PBE+D3(BJ) run on 1T-S2Sn finished: volume = 22.6 Å³ per atom
PET-OMAD-S (machine-learned potential) run on Ge3O8Sn in Immm, +2.4% strain applied along the [010] axis finished: volume = 10.3 Å³ per atom
PET-OMAD-S (machine-learned potential) run on Li2SnWO6 in P4/m, at 5 GPa finished: volume = 10.9 Å³ per atom
GGA-PBE run on scandium indium nitride (Sc3In2N5) in C2/m, -1.5% strain applied along the [001] axis finished: volume = 12.0 Å³ per atom
GGA-PBE run on TiWRu3Ni3 in Pmm2, +1.5% biaxial strain in the (100) plane finished: volume = 13.3 Å³ per atom
GGA-PBE run on gold phosphide (Au2P3) in C2/m, pressure: 3 GPa finished: volume = 18.8 Å³ per atom; vs expt.: Au2P3 (C2/m) at ambient pressure: volume = 18.77 Å³/atom (diffraction)
CHGNet 0.3.0+D3(BJ) (machine-learned potential) run on InTe in R3m (remark: doubtful: it relaxed to a cell whose proportions differ from the given one's by over 8%) finished: volume = 35.0 Å³ per atom; vs expt.: InTe (Fm-3m): volume = 29.22 Å³/atom (diffraction)
PET-OMat-S (machine-learned potential) run on C2SiTi in R3m finished: volume = 11.9 Å³ per atom
r2SCAN+rVV10 run on vanadium platinum selenide (VPt2Se6) in C2/m finished: volume = 21.0 Å³ per atom
GGA-PBE run on intermetallic Au3In2Sn3 in Pm, under biaxial strain of -3.6% in the (010) plane finished: volume = 24.8 Å³ per atom
GGA-PBEsol run on ruthenium nickel silicide (RuNiSi2) in P21, under biaxial strain of +1% in the (001) plane finished: volume = 12.1 Å³ per atom
PET-OMat-S (machine-learned potential) run on cadmium mercury telluride (Cd6HgTe7) in R3m, -1.5% strain applied along the [0001] axis finished: volume = 36.2 Å³ per atom